Task: estimate the optB86b-vdW result for Ga4Al2N5As (P3m1).
Answer: average DOS within approximately ±0.4 eV of the Fermi level 0.099 states/eV per atom

Q: What does LDA give for η-manganese(II) nitride (remark: not the ground state)?
A: The average DOS within approximately ±0.4 eV of the Fermi level is 0.988 states/eV per atom, the DOS spin polarization near E_F is -9.20 % and the maximum local spin moment is 2.632 Bohr magnetons.
Experimentally, it has an ordered moment of 3.4 μB (for Mn, 11 K, neutron powder diffraction).

Task: estimate the GGA-PBEsol result for a neutral vacant Ni site (next to 4 Fe, 4 Ni and 4 Pt) in Fe2Pt2PdNi3 (P4mm) (32-atom supercell, elemental reference states).
Answer: E_form 1.8 eV

Q: What does r2SCAN+SOC give for RbIn4 (I4/mmm)?
A: The average DOS within approximately ±0.4 eV of the Fermi level is 0.334 states/eV per atom.